DFT results

M-carbon (C) [C2/m], neutral interstitial lithium atom, 32-atom cell
functional: PBEsol+D3
total magnetization of the cell: 0.999 μB
largest on-site spin moment: 0.264 μB

InB2P2As [P3m1], selenium-on-arsenic substitution, 1 in 4
functional: TASK
density of states within about 0.4 eV of the Fermi energy: 0.155 states/eV per atom

RbKMg2H6 [P4/mmm]
functional: DFT-HSE06
calculated largest spacing between adjacent energy levels near the Fermi level: 3.390 eV
calculated energy of the lowest unoccupied state relative to the highest occupied state: 3.390 eV

La2Ir2Cu [Immm], (100) surface, 4.3 Å film
functional: DFT-PBEsol
specific surface energy: 1.16 J/m2

BaCaRh2Ge2 [P4mm], neutral germanium-on-rhodium antisite, 24-atom cell
functional: DFT-r2SCAN
average nearest-neighbor outward relaxation at the defect site: 0.137 Å
maximum change in position of a host atom: 0.176 Å

SrPt2InSb [P2_1/m], (010)-oriented surface, 4.5 Å film
functional: r2SCAN+SOC
density of states within about 0.2 eV of the Fermi energy: 0.452 states/eV per atom

IrRhZnGa [F-43m]
functional: DFT-r2SCAN
ΔEf: -0.54 eV/atom

CoAlF6 [R-3], Hg substituting for Al, 1 in 4
functional: DFT-r2SCAN
remark: doubtful: the run may have ended in a false, metastable or unconverged electronic or spin state
density of states within about 0.4 eV of the Fermi energy: 0.277 states/eV per atom
spin polarisation near the Fermi level: -58.22 %
largest on-site spin moment: 3.328 μB

Sr3Ag3Zn8 [C2/m]
functional: HSEsol
density of states within about 0.4 eV of the Fermi energy: 0.395 states/eV per atom

LaPdZnGa2 [I-4m2]
functional: SevenNet-0 (machine-learned potential)
lowest Γ-point phonon frequency excluding acoustic modes (imaginary reported as negative): 12.91 cm-1

Cs2TaI6 [Fm-3m], (111)-oriented surface, 13.1 Å film
functional: DFT (LDA)
E_vac − EF: 4.10 eV

Rh5Sn3 [Cmmm], ruthenium-on-rhodium substitution (next to 6 Rh and 6 Sn), 1 in 20
functional: DFT-HSE06
density of states within about 0.4 eV of the Fermi energy: 0.359 states/eV per atom

Cs2I3Br [Cm]
functional: DFT-PBEsol
Debye characteristic temperature from elastic data: 72.77 K

NaZn7O8 [Fmm2], close pair
functional: DFT-PBEsol
remark: doubtful
defect–defect interaction energy (negative if attractive): 0.203 eV

Ca4S3 [R-3m], (10-11)-oriented surface, 10.2 Å film
functional: DFT-HSE06
remark: doubtful: it includes the strain energy of another functional's geometry
specific surface energy: 1.02 J/m2

ScPdIn5 [P4/mmm], tantalum-on-scandium substitution, 1 in 4
functional: DFT-r2SCAN
substitution energy E_sub: 3.11 eV

galena (lead monosulfide), scandium-on-lead substitution, 1 in 27
functional: DFT-PBEsol
calculated largest spacing between adjacent energy levels near the Fermi level: 0.393 eV
calculated energy of the lowest unoccupied state relative to the highest occupied state: 0.000 eV
experimental value: undoped PbS (Fm-3m): band gap = 0.41 eV (powder, diffuse reflectance)

CsAu2P [Cmcm], (010)-oriented surface, 21.6 Å film
functional: DFT-HSE06
ionisation energy: 3.46 eV

Ba2AuP [Fm-3m], (110)-oriented surface, 16.5 Å film
functional: DFT-HSE06
ionisation energy: 3.17 eV

L12 PtCu3, tungsten-on-platinum substitution, 1 in 8
functional: PET-OMat-S (machine-learned potential)
substitution energy E_sub: 2.65 eV

Sr2AuGe3 [Fmmm], silver-on-gold substitution, 1 in 4
functional: r2SCAN+SOC
remark: doubtful: it includes the strain energy of another functional's geometry
substitution energy E_sub: 0.79 eV

Sn2PtS6 [R-3], two-dimensional (2D) nanosheet, 2 layers
functional: rev-vdW-DF2
EA: 4.97 eV

BaLaPd2Ga2 [P-3m1]
functional: MACE-MPA-0 (machine-learned potential)
remark: without LO-TO splitting
maximum zone-center phonon frequency (no LO-TO splitting): 156 cm-1

ScSe2 [P-1], two-dimensional (2D) nanosheet, 1 layer
functional: HSE06+D3
calculated energy gap: 2.65 eV

Hf3NiSi3 [C2/m]
functional: SCAN+rVV10
density of states within about 0.4 eV of the Fermi energy: 0.414 states/eV per atom

La3ScAl4O12 [Im-3m]
functional: mBJ
electron effective mass m*: 1.83 mₑ

Y3PSb2 [I4/mmm]
functional: DFT-HSE06
density of states within about 0.2 eV of the Fermi energy: 0.077 states/eV per atom

CaMgCu2P2 [P-3m1], (11-20)-oriented surface, 3.9 Å film
functional: DFT-PBEsol
calculated lowest direct bandgap: 0.256 eV

MgPt2Si2 [C2/m], (100)-oriented surface, 9.9 Å film
functional: r2SCAN+SOC
specific surface energy: 1.44 J/m2

Ti2Ag [I4/mmm]
functional: r2SCAN+D3(BJ)
V/N: 16.7 Å^3/atom

CoNiZnGe [F-43m], (110)-oriented surface, 8.1 Å film
functional: BEEF-vdW
density of states within about 0.2 eV of the Fermi energy: 0.601 states/eV per atom
spin polarisation near the Fermi level: -1.58 %
largest on-site spin moment: 0.574 μB

EuZn2Sn2 [P4/nmm], (100)-oriented surface, 4.5 Å film
functional: DFT-HSE06
net magnetization: 1.43 Bohr magnetons per atom